Calculated properties

Vashishta (force field) predicts that 6H-SiC (initial structure: P63mc) has a relative energy E_rel (reference: R3m structure) of -0.58 meV atom⁻¹.
When CdSe (P63mc) is measured, the electron mass is 0.13 m_e (wurtzite, 300 K). WC predicts that hexagonal CdSe has an electron effective mass of 0.04 m_0.
In the lab, Mo (Im-3m) shows a bulk modulus of 272 GPa (body-centred cubic, XRD in diamond-anvil cell). GGA-PBE predicts that Mo (Im-3m) has a bulk elastic modulus of 259 GPa.
MS2 predicts that a sheet of InBiPBr (+1% biaxial strain in its plane) (remark: without LO-TO splitting) has an ω_max(Γ) of 246 cm⁻¹.
Experiment gives unstrained Te (P3121) a volume of 33.99 Å³/atom (diffraction). r2SCAN+D4 gives trigonal Te (P3221) (+0.5% uniaxial strain along [1-100]) a V/N of 34.7 Å3/atom.
PW91 gives PbMg3Se2Te2 (Cm) an electron effective mass of 0.26 m_0.
PET-OMat-S (machine-learned potential) predicts that MnFeCo2 (Imm2) (under biaxial strain of -1.2% in the (001) plane) has a strain energy per atom of 3.599 meV atom⁻¹ and an average in-plane stress (σxx + σyy)/2 (tensile > 0) of -4.237 GPa.
GGA-PBE predicts that GeSiO4 (Cmmm) (-2% uniaxial strain along [100]) has a strain energy per atom of 5.408 meV atom⁻¹ and a uniaxial tensile stress (negative in compression) of -9.544 GPa.
GGA-PBEsol predicts that RuNi2Si6 (P-3m1) has a formation energy per atom of -0.43 eV atom⁻¹.
GGA-PBE gives ordered CdS0.25Se0.5Te0.25 (Pm) a shortest Te–X distance (X in the first shell) of 2.802 Å and a longest Te–neighbour distance in the first coordination sphere of 2.845 Å.
RPBE gives Ga2AlPAs2 (Imm2) ((001) plane strained biaxially by +1%, remaining dimensions unchanged) a direction-averaged hole mass mh (harmonic mean) of 0.155 m_0, a strain energy per atom of 2.138 meV atom⁻¹ and an average in-plane stress (σxx + σyy)/2 (tensile > 0) of 1.429 GPa.
In experiments on Cu2HgGeS4 (high-temperature orthorhombic, Pmn21), the band gap is 1.6 eV. GGA-PBEsol gives stannite Cu2HgGeS4 (I-42m) (remark: doubtful: the gap is so narrow that the bands may be crossed or inverted) a theoretical direct band gap of 0.034 eV.
DFT-LDA predicts that ordered Cd0.2Zn0.8Te (I-4m2) (uniaxial strain ε = -0.5% along [001]) has an electron effective mass of 0.08 m_0.
In experiments on AlAs (F-43m), the electron mass is 0.34 m_e (300 K, density-of-states, per valley). GGA-PBE predicts that WZ AlAs has an electron effective mass of 0.19 m_0.
r2SCAN meta-GGA predicts that a sheet of HfNbS4 (both in-plane lattice constants changed by -2%) has an E_vac − EF of 5.46 eV.
WC gives Nb2O5 (Cm) a direction-averaged hole mass mh (harmonic mean) of 2.057 m_0.